Al2GaAs3 (P63mc) was studied in PBEsol, where its calculated band gap equals 1.01 eV.
Within r2SCAN, Sn2Si4C3Ge3 (Pm) (remark: doubtful) is found to have an electronic density of states near the Fermi level (within about 0.4 eV) of 0.208 states/eV per atom.
Within PET-MAD-S 1.6 (machine-learned potential), V_Mg× (next to 10 Mg and 2 Zn) in ZnMg5 (R32) (48-atom cell, Zn-rich) is found to have a ΔE_f of 0.74 eV.
Within HSE06@PBE, a 2D sheet of delta-GaSe (P63mc) (1 layer) is found to have a calculated band gap of 2.90 eV. Measurements on GaSe (P63mc) find a band gap of 3.5 eV (film, 1 layer, 77 K, scanning tunnelling spectroscopy).
Within HSE06, V_Lu× in NbAlLu2O7 (Cm) (33-atom cell) (remark: doubtful: two programs disagree under PBEsol) is found to have a total spin magnetic moment of the cell of 3 μ_B.
Within MACE-MPA-0 (machine-learned potential), the MnLiF4 (010) surface (P21/c) (11.6 Å film) is found to have an E_surf of 0.39 J/m².
Within PBEsol, As_C (site 6 of 6) in GeSi3C3Sn (P1) (1 in 12) is found to have a substitution energy of 0.53 eV.
Ga3Ni2Ca3 (P21/m) was studied in PBEsol, where its electronic density of states near the Fermi level (within about 0.4 eV) equals 0.625 states/eV per atom.
Within LDA, a neutral H vacancy in H4NI (P4/nmm) (48-atom cell) is found to have a calculated width of the largest electronic gap close to E_F of 3.300 eV and a calculated gap between the highest occupied and lowest unoccupied levels of 0.399 eV.
Within PBEsol+DMFT, the Pd2Co (100) surface (C2/m) (4.8 Å film) is found to have a calculated band gap of 0.00 eV.
A neutral H interstitial in Ga5AlSb6 (Pmm2) (24-atom cell, from the pure elements) was studied in mBEEF (remark: doubtful: it includes the strain energy of another functional's geometry), where its ΔE_f equals 1.72 eV.
Bi_Sn in orthorhombic SnCdO3 (12.5% Bi) was studied in r2SCAN, where its unit cell dimension a equals 5.637 angstrom, its b equals 7.966 angstrom, its unit cell dimension c equals 5.510 angstrom, its average of the 6 shortest interatomic distances from the doping site equals 2.183 angstrom and its relative change in volume per atom equals 2.082 %.
Within r2SCAN, the (10-10) surface of CoPt5 (P-62m) (8.2 Å film) is found to have an E_vac − E_F of 5.19 eV.
Within HSE06, H substituting for O (site 2 of 5) in Li4MoO5 (P-1) (1 in 20) is found to have a calculated gap between the highest occupied and lowest unoccupied levels of 2.093 eV and a total spin magnetic moment of the cell of 1 μ_B.
the ordered Cd0.5Zn0.5Se (100) surface (Pmn21) (8.2 Å film) was studied in r2SCAN, where its E_surf equals 0.31 J/m².
V_Ta× in RuTaSi (Pnma) (24-atom cell, from the pure elements) was studied in optPBE-vdW (remark: doubtful: it includes the strain energy of another functional's geometry), where its ΔE_f equals 2.93 eV.